When BeCs4Sb2 (space group R-3m) (with the lattice vectors of Cs4BeAs2) is calculated with GGA-PBEsol, the calculated band gap E_g is 1.5 eV.
As measured, MoSSe (Janus 1H monolayer, P3m1) has an optical gap of 1.75 eV (monolayer, 77 K, photoluminescence). When 3R-MoSSe (space group R3m) (+1.5% isotropic strain within the (0001) plane) is calculated with HSE06+D3(BJ), the calculated band gap E_g is 1.1 eV.
When Ga2Al3P5 (space group I-4m2) is calculated with M06, the calculated band gap E_g is 3.0 eV.
When LiSSbSe (space group Pm) (+3% shear, axes [001] and [010]) is calculated with GGA-PBEsol, the calculated band gap E_g is 0.0 eV.
We ran r2SCAN+SOC on GaGe2MgY (space group P3m1) and found that its calculated band gap E_g is 0.0 eV.
When InN4Sc2Y (space group P4/mmm) (+1% isotropic strain within the (001) plane) is calculated with DFT-LDA, the calculated band gap E_g is 0.3 eV.
We ran HSE on AgMoPt2 (space group P4/mmm) and found that its calculated band gap E_g is 0.0 eV.
When HfMoN6Ti4 (space group P4/mmm) is calculated with HSE, the calculated band gap E_g is 0.0 eV.
As measured, ZnSiAs2 (chalcopyrite, I-42d) at ambient pressure has a band gap of 1.7 eV (300 K, direct). When chalcopyrite zinc silicon arsenide (space group I-42d) (P = 3 GPa) is calculated with DD-RSH-CAM, the calculated band gap E_g is 1.6 eV.
When Cd2RhScZn2 (space group Imm2) is calculated with SCAN, the calculated band gap E_g is 0.2 eV.
We ran HSE on anti-K2NiF4-type Bi2Ca4O (+4.5% shear, axes [001] and [110]) and found that its calculated band gap E_g is 1.3 eV.
In the lab, unstrained MgGeO3 (Pbca) shows an optical gap of 5.68 eV (polycrystal, 295 K, diffuse reflectance). We ran B3PW91 on magnesium metagermanate (MgGeO3) (space group R32) (with the lattice vectors of MgSiO3) and found that its calculated band gap E_g is 6.3 eV.
We ran mBEEF on SiTaTi (space group P-62m) (with the lattice vectors of ZrTiSi) and found that its calculated band gap E_g is 0.0 eV.
As measured, unstrained CuAl0.5Ga0.5Se2 (alloy) has a band gap of 2.21 eV (single crystal, 10 K, from A exciton series, wavelength-modulated reflectivity). We ran ωB97X on AlCu2GaSe4 (space group I-4) (with the lattice vectors of Cu2GaAlS4) and found that its calculated band gap E_g is 7.1 eV.
When C2CuNa (space group P4/mmm) (ε = +1% along [100], all other strain components zero) is calculated with evGW0@r2SCAN, the calculated band gap E_g is 2.3 eV.
When BaMgTe2 (space group Cmcm) is calculated with evGW0@r2SCAN, the calculated band gap E_g is 2.5 eV.